{"formula": "vacancy-ordered double perovskite rubidium hexachloroplatinate", "xc": "vdW-DF2", "calculated band gap [eV]": 1.4}
{"formula": "Ga3AlN2As2", "sg": "Pm", "case": "-2% biaxial strain in the (001) plane", "xc": "r²SCAN", "volume [Å³/atom]": 16}
{"formula": "ZrTaSe2Te2", "sg": "P-3m1", "case": "pressure: 0.5 GPa", "xc": "r²SCAN+D3(BJ)", "density of states within about 0.2 eV of the Fermi level [states/eV per atom]": 0.457}
{"formula": "Pt (platinum)", "sg": "R-3m", "case": "ε_biax = -2% in the (0001) plane", "experiment": "unstrained Pt (Fm-3m): volume = 15.09 Å³/atom (diffraction)", "xc": "r²SCAN", "volume [Å³/atom]": 15}
{"formula": "C20H16Br2", "sg": "P-1", "case": "(001) biaxial strain, ε∥ = +1.5%, ε⊥ = 0", "xc": "HSE06+D3", "mean distance to the nearest neighbour [Å]": 1.180, "shortest distance from C to its first shell of neighbours [Å]": 1.083, "longest distance from C to its first shell of neighbours [Å]": 1.486}
{"formula": "AuPAs", "sg": "P213", "xc": "r²SCAN", "volume [Å³/atom]": 19}
{"formula": "Y3AuIn5", "sg": "P-62m", "xc": "WC", "density of states within about 0.2 eV of the Fermi level [states/eV per atom]": 0.454}
{"formula": "Ti3SiC4", "sg": "P-6m2", "xc": "r²SCAN+rVV10", "density [g/cm³]": 4.016, "mean distance to the nearest neighbour [Å]": 1.986, "lattice constant a [Å]": 3.438, "lattice constant c [Å]": 8.876, "mean distance from the Ti site to its 3 nearest neighbours [Å]": 1.987}